Computed values

## BaHgO$_2$ in #58
r²SCAN+rVV10 results
volume: 20.5 Å³/atom
experiment: BaHgO2 (P6322): volume = 20.59 Å³/atom (diffraction)

## rock-salt CaSe in #225
HSE06 results
magnetic moment: 0.00 μB/atom

## PdAs in #225
r2SCAN results
theoretical band gap: 0.00 eV

## La$_2$GeSe in #123
r²SCAN+rVV10 results
density: 6.09 g/cm³
energy above competing phases: -4 meV/atom
cohesive energy: 5.50 eV/atom
states at Fermi level: 0.23 per eV per atom

## LiTlTe$_2$ in #122
r²SCAN+rVV10 results
density: 5.76 g/cm³
energy above competing phases: 67 meV/atom
cohesive energy: 2.76 eV/atom

## LiSnSb in #216
r²SCAN, for the best-conducting or the mean polarisation results
energy of the lowest plasmon for the best-conducting or the mean polarisation: 4.69 eV

## CsRbPd$_2$Te$_4$ in #166
r²SCAN+rVV10 results
formation energy: -0.55 eV/atom

## LiBeSb in #216
r2SCAN results
hole mass in the heaviest direction: 0.24 mₑ
holes' distance to the next band at their edge: 0.00 eV
electrons' least distance to the next band, among the states near their edge: 0.21 eV
holes' least distance to the next band, among the states near their edge: 0.00 eV

## Ti$_2$ZnAl$_3$ in #65
r2SCAN results
magnetic moment: 0.00 μB/atom

## Tl$_2$BiF$_5$ in #38
r²SCAN+rVV10 results
magnetic moment: 0.00 μB/atom

## CdSbS$_2$Br in #12
r²SCAN+rVV10 results
magnetic moment: 0.00 μB/atom

## NaSbBr$_4$ in #52
HSE06 results
theoretical least direct gap: 3.28 eV